sodium tin bromide (Cmc21), ε_biax = +1% in the (010) plane
functional: HSE06
calculated E_gap: 2.99 eV

Si2SO3 (C2)
functional: r²SCAN
transverse acoustic velocity v_T in polycrystalline form: 3.738 km/s
θ_D^el: 478.1 K

ZrTi2S3Se3 (P3m1)
functional: optB88-vdW
density of states within about 0.2 eV of the Fermi energy: 0.169 states/eV per atom

WMoRu4Ag2 (Amm2)
functional: LAK
remark: doubtful: it includes the strain energy of another functional's geometry
heat of formation: 0.45 eV/atom

LaTeCl (Pmmn)
functional: r²SCAN+D3(BJ)
unit-cell edge length a: 4.490 Å
unit cell dimension b: 6.282 Å
c-axis length: 7.940 Å
density: 4.477 g cm⁻³
average nearest-neighbour interatomic distance: 2.941 Å
average bond length from Te to its 4 closest atoms: 3.211 Å

HfZr2N (Immm)
functional: HSE06
transverse acoustic velocity v_T in polycrystalline form: 2.733 km/s
θ_D^el: 347.3 K

NiCd (Pnma)
functional: PBEsol
mean atomic volume: 14.5 A^3/atom
experiment: NiCd (Fd-3m): volume = 15.41 Å³/atom (293 K, diffraction)

dicobalt boride (I4/mcm)
functional: r²SCAN+rVV10
density of states within about 0.4 eV of the Fermi energy: 0.648 states/eV per atom
spin polarization around the Fermi energy: -59.94 %
largest on-site spin moment: 1.431 μ_B
experiment: ordered moment = 0.76 μB (tetragonal I4/mcm, for Co, magnetization)

CsLiMnTe2 (I-4m2), ε_biax = -1.6% in the (001) plane
functional: r²SCAN
remark: not the ground state
lowest zone-centre optic mode frequency (negative when imaginary): 51.98 cm⁻¹

monteponite (cadmium oxide), ε_biax = -1.6% in the (001) plane
functional: PET-OMAD-S (machine-learned potential)
mean atomic volume: 12.8 A^3/atom
experiment: unstrained CdO (Fm-3m): volume = 12.94 Å³/atom (diffraction)

Hf2TiN2 (R-3m), [0001], [1-100] shear strain component = +2.25%
functional: r²SCAN
lowest zone-centre optic mode frequency (negative when imaginary): 79.67 cm⁻¹

GaSBr (C2/m), keeping the AlSBr lattice
functional: DD-PBE0
calculated E_gap: 4.35 eV

La3MnSb (P4mm)
functional: HISS
mean atomic volume: 28.7 A^3/atom

SnSi5C6 (C222)
functional: LDA
heat of formation: -0.05 eV/atom

B2NP (P-4m2), pressurized to 8 GPa
functional: optB86b-vdW
calculated smallest direct gap: 0.479 eV

PbGeP2 (I-42d), keeping the CdGeP2 lattice
functional: rev-vdW-DF2
density of states within about 0.2 eV of the Fermi energy: 0.332 states/eV per atom

SiSeO (I212121)
functional: HSE06
calculated E_gap: 3.71 eV

Li2NaNbSe4 (I-42m)
functional: PBEsol
remark: doubtful: the cells may differ in a second way, such as a distortion that only some of them made, so their differences needn't come from the stated change
lowest zone-centre optic mode frequency (negative when imaginary): 61.89 cm⁻¹

K4GaI5 (I4), keeping the Rb4GaI5 lattice
functional: LDA
calculated smallest direct gap: 3.312 eV

delafossite CuAlO2 (R-3m)
functional: HSE06
calculated E_gap: 3.48 eV

MgCdZn3S5 (R3m)
functional: r²SCAN
heat of formation: -1.07 eV/atom

ZrRhCoAl (F-43m)
functional: rev-vdW-DF2
remark: not the ground state
mean atomic volume: 14.8 A^3/atom

TiGe (Cmcm)
functional: MACE-MPA-0 (machine-learned potential)
lowest zone-centre optic mode frequency (negative when imaginary): 111.8 cm⁻¹

LaYZnGa (Imm2)
functional: r²SCAN
unit-cell edge length a: 5.196 Å
unit cell dimension b: 5.196 Å
c-axis length: 7.344 Å
density: 6.079 g cm⁻³
average nearest-neighbour interatomic distance: 3.180 Å
average bond length from Ga to its 8 closest atoms: 3.181 Å